[PET-OMat-S (machine-learned potential)] La4MgOS6 (space group P63mc, no. 186): average volume per atom = 22.5 Å³ per atom
[GGA-PBEsol] Ta-Ru compound Ta3Ru2 (space group P4/mmm, no. 123): average volume per atom = 15.9 Å³ per atom
[TPSS] CuPt-type InGaAs2: average volume per atom = 26.3 Å³ per atom
[GGA-PBEsol] Ca3Zr3Sn2C2 (space group P-4m2): average volume per atom = 20.5 Å³ per atom
[PET-MAD-S 1.6 (machine-learned potential)] Li-Pd-Sn compound LiPd2Sn (space group Fm-3m, no. 225): average volume per atom = 15.6 Å³ per atom [measured: volume = 15.36 Å³/atom (diffraction)]
[LDA] CoNi3Si8 (space group R-3m): average volume per atom = 12.5 Å³ per atom
[GGA-PBEsol] In5AlP4As2 (space group P3m1, no. 156), -3% biaxial strain in the (0001) plane: average volume per atom = 24.3 Å³ per atom
[GGA-PBEsol] CdHg3Se2Te2 (space group Pm, no. 6), -2.4% biaxial strain in the (001) plane: average volume per atom = 30.8 Å³ per atom
[EAM (force field)] W-Mo compound WMo6 (space group Fmmm, no. 69), +0.75% biaxial strain in the (001) plane: average volume per atom = 15.8 Å³ per atom
[r2SCAN+rVV10] TiN (titanium(III) nitride): average volume per atom = 9.5 Å³ per atom [measured: volume = 9.49 Å³/atom (diffraction)]
[MACE-MPA-0 (machine-learned potential)] Al-Ga-Bi compound AlGaBi2 (space group P-4m2, no. 115) (remark: doubtful: it relaxed to a cell whose proportions differ from the given one's by over 8%): average volume per atom = 31.3 Å³ per atom
[r²SCAN] alpha-trimagnesium dibismuthide: average volume per atom = 27.8 Å³ per atom
[GGA-PBEsol] MgZn3O4 (magnesium zinc oxide) (space group R3m, no. 160), -3% uniaxial strain along [1-100]: average volume per atom = 11.7 Å³ per atom
[GGA-PBE] MoSiC2 (space group Ima2, no. 46): average volume per atom = 11.8 Å³ per atom
[vdW-DF] In5NAs4 (space group I-4m2): average volume per atom = 28.1 Å³ per atom
[SevenNet-0 (machine-learned potential)] ZrVN2 (space group P-6m2): average volume per atom = 10.5 Å³ per atom
[PET-MAD-S 1.6 (machine-learned potential)] HfZrO4 (hafnium zirconate) (space group Pc, no. 7): average volume per atom = 11.3 Å³ per atom
[rigid-ion Morse (force field)] SiGeO4 (space group Cmmm, no. 65), -2.25% biaxial strain in the (001) plane: average volume per atom = 8.6 Å³ per atom
[PET-OMAD-S (machine-learned potential)] SiGe3O8 (space group C2, no. 5), -1% uniaxial strain along [010]: average volume per atom = 14.6 Å³ per atom
[GGA-PBEsol] ScBiO2S (space group I4mm, no. 107): average volume per atom = 15.5 Å³ per atom
[GGA-PBEsol] YTaO4 (yttrium orthotantalate) (space group I-4m2, no. 119), +0.8% biaxial strain in the (001) plane: average volume per atom = 14.7 Å³ per atom [measured: unstrained YTaO4 (P2/c): volume = 12.22 Å³/atom (diffraction)]
[PET-OMat-S (machine-learned potential)] Ba2LaNi3O7 (barium lanthanum nickel oxide) (space group Pmmm, no. 47): average volume per atom = 14.3 Å³ per atom
[GFN1-xTB (tight binding)] SnSi4Ge5 (space group I-4m2), -1% uniaxial strain along [001]: average volume per atom = 23.9 Å³ per atom
[GGA-PBE] KCrP2O7 (space group C2, no. 5): average volume per atom = 15.7 Å³ per atom
[SevenNet-0 (machine-learned potential)] K3Bi2 (space group C2/c): average volume per atom = 42.0 Å³ per atom
[r2SCAN+rVV10] GeSb2S4 (space group R-3m, no. 166): average volume per atom = 22.7 Å³ per atom
[MACE-MPA-0 (machine-learned potential)] Pb3HfNb2O9 (lead hafnium niobium oxide) (space group Cmmm, no. 65): average volume per atom = 14.1 Å³ per atom
[GGA-PBE] brookite titanium(IV) oxide (space group Pbca, no. 61), +1.6% biaxial strain in the (010) plane: average volume per atom = 11.1 Å³ per atom [measured: unstrained TiO2 (Pbca): volume = 10.72 Å³/atom (diffraction)]
[PBE+D3(BJ)] W3MoS8 (tungsten molybdenum sulfide) (space group P-6m2, no. 187), +2.4% uniaxial strain along [0001]: average volume per atom = 17.8 Å³ per atom
[optB88-vdW] zinc-blende ZrC (space group F-43m): average volume per atom = 16.6 Å³ per atom [measured: ZrC (Fm-3m): volume = 12.98 Å³/atom (298 K, diffraction)]
[GGA-PBEsol] LuYN2 (lutetium yttrium nitride) (space group P-6m2, no. 187), at 5 GPa: average volume per atom = 15.5 Å³ per atom
[r2SCAN+D3(BJ)] 1T-titanium(IV) telluride (space group P-3m1, no. 164): average volume per atom = 27.0 Å³ per atom [measured: volume = 26.76 Å³/atom (diffraction)]